DFT results

formula & symmetry & system & theory & remark & result & experiment \\
\hline
tetragonal SnIr$_{2}$Mg$_{2}$ & No. 127 & - & r2SCAN & - & density 10.74 g/cm3; E$_{compound}$ − E$_{competing}$ phases 225 meV atom⁻¹; crystal binding energy relative to isolated atoms 4.40 eV/atom; density of states at the Fermi energy 0.39 per eV per atom & - \\
monoclinic CuZnO$_{4}$H$_{4}$ & No. 4 & - & r2SCAN+rVV10 & - & net magnetic moment μ 0.00 μB per atom & - \\
triclinic Be$_{2}$Li$_{10}$O$_{7}$ & No. 2 & - & PBE & - & density 2.07 g/cm3; E$_{compound}$ − E$_{competing}$ phases 31 meV atom⁻¹; crystal binding energy relative to isolated atoms 4.39 eV/atom & - \\
orthorhombic W$_{2}$Ta & No. 63 & - & PBE & - & density 18.16 g/cm3; crystal binding energy relative to isolated atoms 8.41 eV/atom; density of states at the Fermi energy 0.41 per eV per atom & - \\
CoRh2Se4 & Fd-3m & - & r2SCAN & - & net magnetic moment μ 0.00 μB per atom & - \\
rhombohedral MgLi$_{4}$P$_{2}$ & No. 160 & - & LAK & - & volume per atom 15.1 Å3/atom & - \\
TiMn2Rh4Ge & P4/nmm & - & r2SCAN & - & E$_{f}$ -0.67 eV/atom & - \\
orthorhombic NbCuCs$_{2}$Se$_{4}$ & No. 70 & - & PBE & - & volume per atom 35.6 Å3/atom & volume = 33.39 Å³/atom (293 K, diffraction) \\
orthorhombic BiAuCs$_{2}$ & No. 51 & - & r2SCAN+rVV10 & - & volume per atom 52.2 Å3/atom & - \\
trigonal CaGe$_{2}$ & No. 164 & - & r2SCAN & - & E$_{f}$ -0.56 eV/atom & - \\
tetragonal AgTmF$_{4}$ & No. 125 & - & r2SCAN & 4f moments left out & net magnetic moment μ 0.00 μB per atom & - \\
Cs2MnCl6 & Fm-3m & - & r2SCAN+U & - & volume per atom 30.4 Å3/atom & - \\
tetragonal Al$_{2}$Cu$_{4}$La & No. 139 & - & r2SCAN & - & E$_{f}$ -0.32 eV/atom & - \\
monoclinic Hg$_{5}$RbCl$_{11}$ & No. 12 & - & r2SCAN+D3 & - & E$_{f}$ -1.03 eV/atom & - \\
monoclinic FeMnNa$_{2}$O$_{4}$ & No. 10 & double counting: following, kelvin: 600 & PBEsol+DMFT at 600 K, paramagnetic & - & paramagnetic DFT+DMFT gap 1.7 eV; largest dynamically screened local magnetic moment along a single axis in the paramagnetic phase (DMFT) 4.7 μ_B; highest DMFT-calculated instantaneous local moment along the quantization axis 4.76 μ_B & - \\
B4AsP3 & P-43m & - & r2SCAN & - & bulk modulus B 162 GPa & - \\
hexagonal CaLiAs & No. 189 & - & r2SCAN+rVV10 & - & density 3.27 g/cm3; E$_{compound}$ − E$_{competing}$ phases 7 meV atom⁻¹; crystal binding energy relative to isolated atoms 3.53 eV/atom & - \\
triclinic Ac$_{6}$PtI$_{10}$ & No. 2 & - & r2SCAN+rVV10 & - & net magnetic moment μ 0.00 μB per atom & - \\
hexagonal Eu$_{2}$CaH$_{6}$ & No. 189 & - & r2SCAN+U, with Eu²⁺ and U = 5 eV & - & lowest-lying empty 4f level position calculated with r2SCAN + Hubbard U 11.4 eV; energy position of the topmost occupied 4f state from r²SCAN+U 1.4 eV & - \\
orthorhombic MnNiSe$_{2}$ & No. 51 & - & r2SCAN & - & density 6.28 g/cm3; E$_{compound}$ − E$_{competing}$ phases 39 meV atom⁻¹; crystal binding energy relative to isolated atoms 3.84 eV/atom & - \\
trigonal Ir$_{2}$YK$_{3}$O$_{9}$ & No. 164 & - & r2SCAN & - & volume per atom 13.2 Å3/atom & - \\
ScZr2OsCu2 & P-3m1 & - & r2SCAN & - & net magnetic moment μ 0.00 μB per atom & - \\
PmLuO3 & Cm & - & r2SCAN & 4f levels left out & theoretical electronic band gap 4.01 eV & - \\
tetragonal SnCoSc & No. 139 & - & r2SCAN & - & density 6.49 g/cm3; crystal binding energy relative to isolated atoms 4.44 eV/atom; density of states at the Fermi energy 0.318 per eV per atom & - \\